Simulation summary

Measurements on B2 Mn1 (P6/mmm) find a volume of 7.93 Å³/atom (diffraction). When orthorhombic B2 Mn1 (Pmmn, No. 59) is calculated with DFT (PBEsol), the cell volume per atom is 8 Å^3/atom.
We ran r2SCAN meta-GGA on rhombohedral Bi1 Cs1 Hg1 Na1 (R3m, No. 160) (remark: doubtful) and found that its cell volume per atom is 41 Å^3/atom.